Calculated properties

TaWIr6 (P-6m2) was studied in rMS-RPBEl, where its V/N equals 14.5 Å3/atom.

K₂PtSe₂ (Immm) ([100], [010] shear strain component = +2.25%) was studied in DFT (PBEsol) (remark: without LO-TO splitting), where its maximum zone-center phonon frequency (no LO-TO splitting) equals 221 cm⁻¹.

AgCuAl (Ama2) was studied in DFT (PBEsol), where its V/N equals 14.2 Å3/atom.

Within r2SCAN meta-GGA, K₂BeGeCl₆ (R3) is found to have a ΔHf of -1.67 eV per atom.

CdSn₂Se₂Te (P3m1) (+3% (0001) biaxial strain, out-of-plane dimension fixed) was studied in r2SCAN-L, where its strain energy Es equals 12.65 meV per atom and its average in-plane stress (tensile positive) equals 2.405 GPa.

MoAl₂Cu (Pmmm) was studied in r2SCAN+SOC, where its density of states N(E) averaged over approximately EF ± 0.2 eV equals 0.503 states/eV per atom and its Fermi-surface average of vF equals 5.385 10⁵ m/s.

Cu2SiTe3 (Imm2) was studied in DFT-LDA, where its calculated E_gap equals 0.00 eV.

MgSc₂HfO₆ (R3̄) was studied in DFT (PBEsol), where its static k value equals 16.4.

HgSe (Pnma) was studied in r2SCAN+D3(BJ), where its lowest q = 0 optical phonon frequency ν_opt (minus sign if imaginary) equals 13.92 cm⁻¹.

CsSr₂F₅ (I4/mmm) was studied in DFT (PBEsol) (remark: without LO-TO splitting), where its maximum zone-center phonon frequency (no LO-TO splitting) equals 367 cm⁻¹.

ZrTaVSi6 (P2) was studied in r2SCAN meta-GGA, where its calculated E_gap equals 0.00 eV.

In experiments on GaN (P63mc) at ambient pressure, the volume is 11.52 Å³/atom (diffraction). zincblende GaN (external pressure of 12 GPa) was studied in GFN1-xTB (tight binding), where its V/N equals 11.7 Å3/atom.